GGA-PBE gives orthorhombic GaAlAsSb [Pmm2, no. 25] (remark: without LO-TO splitting) a highest optical phonon frequency at Γ of 339 cm^-1.

GGA-PBE gives Li2PbNAs [P4/mmm] a DOS near E$_F$ (about ±0.2 eV) of 0.574 states/eV per atom, a modulus of rigidity (Hill average) of 29.23 GPa, a modulus of elasticity (Hill average) of 75.50 GPa, an elastic stiffness constant C$_{11}$ of 106.7 GPa, an elastic stiffness constant C$_{12}$ of 47.97 GPa and an elastic stiffness constant C$_{13}$ of 28.28 GPa.

PET-OMAD-S (machine-learned potential) gives PdPtGe [Pm] a bulk modulus K of 183 GPa.

CHGNet 0.3.0 (machine-learned potential) predicts that cubic BaZrO3 [Pm-3m] (+2.4% biaxial strain in the (110) plane, other dimensions held) has a total energy per atom referenced to zero strain of 18.54 meV per atom and an average in-plane stress (tensile positive) of 7.441 GPa.

GGA-PBEsol gives tetragonal Ba$_2$SrTi$_3$O$_9$ [P4mm, no. 99] (under biaxial strain of +2.4% in the (001) plane, other dimensions fixed) a hole effective mass (harmonic mean over directions) of 1.176 m0 and an average in-plane stress (tensile positive) of 8.796 GPa.

PBE+D3(BJ) gives orthorhombic BeZnSeTe [Pmm2, no. 25] a density ρ of 5.243 g/cm3, a ⟨d$_{NN}$⟩ of 2.464 Å, a length of lattice vector a of 3.929 Å, a lattice parameter b of 3.956 Å, a unit-cell edge length c of 5.724 Å and an average nearest-neighbor distance at the 8-coordinate Be site of 2.644 Å.

r2SCAN+D3(BJ) gives tetragonal Ga$_2$Al$_3$As$_5$ [I$\bar{4}$m2, no. 119] a cell volume per atom of 22.5 Å^3/atom.

PET-OMat-S (machine-learned potential) predicts that monoclinic Ga$_5$InP$_4$As$_2$ [Cm, no. 8] has a modulus of rigidity (Hill average) of 41.05 GPa, a modulus of elasticity (Hill average) of 101.9 GPa, a ν$_{VRH}$ of 0.241, a Vickers hardness H$_V$ from an empirical formula of 6.198 GPa, a polycrystalline longitudinal elastic wave velocity v$_l$ of 5.170 km s⁻¹ and a transverse acoustic velocity v$_T$ in polycrystalline form of 3.020 km s⁻¹.

EAM (force field) predicts that hcp Ru (+1% biaxial strain parallel to (0001)) has a cell volume per atom of 13.9 Å^3/atom. Measurements on unstrained Ru (P63/mmc) find a volume of 13.57 Å³/atom (diffraction).

HSE06@PBE gives tetragonal K$_3$NbO$_8$ [I$\bar{4}$2m, no. 121] a calculated bandgap of 5.10 eV.

LDA predicts that trigonal LaYO$_3$ [P$\bar{3}$m1, no. 164] (remark: without LO-TO splitting) has a highest optical phonon frequency at Γ of 553 cm^-1.

SevenNet-l3i5+D3(BJ) (machine-learned potential) gives hexagonal B$_2$NP [P$\bar{6}$m2, no. 187] (remark: doubtful: it relaxed to a cell whose proportions differ from the given one's by over 8%) a modulus of rigidity (Hill average) of 25.47 GPa, a modulus of elasticity (Hill average) of 69.92 GPa, an elastic stiffness constant C$_{11}$ of 339.8 GPa, an elastic stiffness constant C$_{12}$ of 265.6 GPa, an elastic stiffness constant C$_{13}$ of -7.49 GPa and an elastic stiffness constant C$_{33}$ of 55.93 GPa.